First-principles data

Within LAK, alpha-cristobalite SiO2 in P41212 is found to have a formation energy of -3.06 eV per atom. As measured, SiO2 (P41212) has a formation enthalpy of -908.3 kJ/mol (298 K).
CaAgAs in P63/mmc was studied in PET-MAD-S 1.6 (machine-learned potential), where its formation energy equals -0.87 eV per atom.
Within PBE+D3(BJ), a sheet of BiSbS2I2 in #31 (1-layer slab) is found to have a formation energy of -0.50 eV per atom.
Within AM05, ordered Sc0.8In0.2N in #166 (remark: doubtful: it includes the strain energy of another functional's geometry) is found to have a formation energy of -1.50 eV per atom.
Within PET-OMat-S (machine-learned potential), ScAlBr2Cl4 in #2 is found to have a formation energy of -1.75 eV per atom.
RuNiGeSi in P21 was studied in DFT (PBE) (remark: doubtful: it includes the strain energy of another functional's geometry), where its formation energy equals -0.36 eV per atom.
Li2SnN2 in #164 was studied in DFT (PBEsol), where its formation energy equals -0.38 eV per atom.
ordered Ge0.5Si0.5O2 in #20 was studied in DFT-LDA (remark: doubtful: it includes the strain energy of another functional's geometry), where its formation energy equals -2.41 eV per atom.
TiPdZn2 in #123 was studied in DFT (PBE) (remark: doubtful: it includes the strain energy of another functional's geometry), where its formation energy equals -0.31 eV per atom.
In3GaSe2TeS in #157 was studied in PBE+D3 (remark: doubtful: it includes the strain energy of another functional's geometry), where its formation energy equals -0.50 eV per atom.
ZrTiNbN3 in #44 was studied in DFT (PBE) (remark: doubtful: it includes the strain energy of another functional's geometry), where its formation energy equals -1.43 eV per atom.
TiSnSe4 in #10 was studied in r2SCAN+SOC (remark: doubtful: it includes the strain energy of another functional's geometry), where its formation energy equals -0.78 eV per atom.
Within MACE-MPA-0 (machine-learned potential), HfTi2Nb3CN5 in #8 is found to have a formation energy of -1.31 eV per atom.
ScIn2Cu3O6 in #12 was studied in MACE-MPA-0 (machine-learned potential), where its formation energy equals -1.67 eV per atom.
GaYAlN3 in C2/m was studied in optB88-vdW, where its formation energy equals -1.22 eV per atom.
Within PBE+D4, Ag3AuAs4O12 in #5 (remark: doubtful: it includes the strain energy of another functional's geometry) is found to have a formation energy of -0.63 eV per atom.